When Li2CdGeS4 (Pmn21) is measured, the optical gap is 3.15 eV (powder, direct, diffuse reflectance) and the band gap is 3.05 eV (powder, diffuse reflectance). HSE06 hybrid DFT predicts that orthorhombic Li2CdGeS4 in No. 31 has a calculated min. direct gap of 3.51 eV and a calculated energy gap including spin-orbit interaction of 3.49 eV.